First-principles data

Compound & Symmetry & System & Theory & Volume [Å³ per atom] & lab value \\
\hline
trigonal TiSi$_2$C$_3$ & P3m1 & - & DFT-PBEsol & 11.2 & - \\
zinc-blende GaSb & F-43m & - & LAK & 30.7 & - \\
rhombohedral Y$_6$FeCo$_3$Ni$_{14}$ & R3m & - & DFT-PBE & 14.4 & - \\
orthorhombic Ge$_2$SnSiO$_8$ & Immm & biaxial ε$_∥$ = -1.6%, (010) plane & MACE-MPA-0 (machine-learned potential) & 9.8 & - \\
fcc cobalt & - & - & revTPSS & 10.5 & volume = 11.17 Å³/atom (diffraction) \\
monoclinic Ge$_8$Se$_3$Te$_5$ & Cm & biaxial ε$_∥$ = -1.5%, (001) plane & DFT-PBEsol & 24.2 & - \\
orthorhombic MnPd$_2$ & Pnma & biaxial ε$_∥$ = +1%, (001) plane & DFT-PBEsol & 14.4 & - \\
Zn2SiGeN4 & Pc & - & MACE-MPA-0 (machine-learned potential) & 11.2 & - \\
orthorhombic Ta$_2$W$_3$CN$_4$ & Amm2 & - & PET-MAD-S 1.6 (machine-learned potential) & 10.5 & - \\
W3MoSe4Te4 & Pmm2 & +1.5% biaxial strain in the (010) plane & PET-OMat-S+D3(BJ) (machine-learned potential) & 23.0 & - \\
hexagonal In$_3$GaN$_4$ & P6$_3$mc & - & PET-OMAD-S (machine-learned potential) & 14.4 & - \\
CSi5 & P3m1 & at 3 GPa & DFT-PBEsol & 16.1 & - \\
L12 FeNi$_3$ & Pm-3m & +1% strain applied along the [001] axis & EAM (force field) & 10.4 & unstrained FeNi3 (Pm-3m): volume = 11.14 Å³/atom (diffraction) \\
SnGe & F-43m & - & DFT-r2SCAN & 28.8 & - \\
tetragonal NaMgSb & P4/nmm & - & r2SCAN+D4 & 27.0 & volume = 27.57 Å³/atom (diffraction) \\
tetragonal Na$_2$SrSiS$_4$ & I-42m & - & DFT-r2SCAN & 23.4 & - \\